{"formula": "Ga2BaSb2O7", "sg": "R32, rhombohedral", "xc": "HSE06", "calculated band gap Eg [eV]": 4.43}
{"formula": "ScNaTe2", "sg": "R-3m, rhombohedral", "xc": "r2SCAN", "calculated band gap Eg [eV]": 1.01, "experiment": "band gap = 1.2 eV (powder, optical absorption)"}
{"formula": "SnTi2CaO6", "sg": "Pmn2_1, orthorhombic", "xc": "DD-r2SCANH with spin-orbit coupling", "calculated band gap Eg [eV]": 2.13}
{"formula": "Rb6Si10O23", "sg": "Amm2", "xc": "r2SCANh", "calculated band gap Eg [eV]": 6.00}
{"formula": "ordered In0.25Al0.75Sb", "sg": "P-43m, cubic", "xc": "DD-RSH-CAM with spin-orbit coupling", "calculated band gap Eg [eV]": 1.32}
{"formula": "hexagonal GaYO3", "sg": "P6_3cm, hexagonal", "xc": "r2SCANh", "calculated band gap Eg [eV]": 4.58}
{"formula": "ordered In0.75Ga0.25Sb", "sg": "I-42m, tetragonal", "xc": "HSE06", "calculated band gap Eg [eV]": 0.43}
{"formula": "YGaTe2", "sg": "P21/m", "xc": "r2SCAN+rVV10", "calculated band gap Eg [eV]": 1.02}
{"formula": "WMg3N4", "sg": "Pmn2_1, orthorhombic", "xc": "G0W0 with spin-orbit coupling", "calculated band gap Eg [eV]": 5.18}
{"formula": "CaAs2O6", "sg": "P-31m", "xc": "HSE06", "calculated band gap Eg [eV]": 5.78}
{"formula": "InBa2SbSe5", "sg": "Cmc2_1, orthorhombic", "xc": "HSE06", "calculated band gap Eg [eV]": 1.48, "experiment": "band gap = 1.92 eV (powder)"}
{"formula": "HgLi2O2", "sg": "I4/mmm, tetragonal", "xc": "HSE06", "calculated band gap Eg [eV]": 2.29}
{"formula": "PaNa3O4", "sg": "I4/mmm, tetragonal", "xc": "HSE06", "calculated band gap Eg [eV]": 5.12}
{"formula": "BiSbS3", "sg": "Pnma", "xc": "HSE06+D3", "calculated band gap Eg [eV]": 1.61}
{"formula": "GaZn2Mo", "sg": "P4/mmm, tetragonal", "xc": "r2SCAN", "calculated band gap Eg [eV]": 0.00}
{"formula": "SrCaP2", "sg": "P-62m", "xc": "DD-RSH-CAM with spin-orbit coupling", "calculated band gap Eg [eV]": 1.33}
{"formula": "InHg2CuSe4", "sg": "I-42m, tetragonal", "xc": "HSE06", "calculated band gap Eg [eV]": 0.29}
{"formula": "CsPO2F2", "sg": "Pnma, orthorhombic", "xc": "HSE06", "calculated band gap Eg [eV]": 7.26}
{"formula": "ordered Mg0.25Cd0.75S", "sg": "P-43m, cubic", "xc": "DD-r2SCANH with spin-orbit coupling", "calculated band gap Eg [eV]": 3.33}
{"formula": "Bi2CaTe4", "sg": "R-3m, rhombohedral", "xc": "HSE06", "calculated band gap Eg [eV]": 1.57}
{"formula": "Au3PTe4", "sg": "Pmn2_1, orthorhombic", "xc": "HSE06", "remark": "without spin-orbit coupling", "calculated band gap Eg [eV]": 0.00}
{"formula": "GdMnO3", "sg": "Pnma", "xc": "HSE06", "calculated band gap Eg [eV]": 1.80, "experiment": "band gap = 1.2 eV (UV-visible absorption)"}
{"formula": "Rh7Dy3Si4", "sg": "C2/m, monoclinic", "xc": "r2SCAN", "remark": "4f levels left out", "calculated band gap Eg [eV]": 0.00}
{"formula": "rock-salt BaO", "sg": "Fm-3m", "xc": "HSE06", "calculated band gap Eg [eV]": 3.30, "experiment": "band gap = 4.0 eV (rocksalt)"}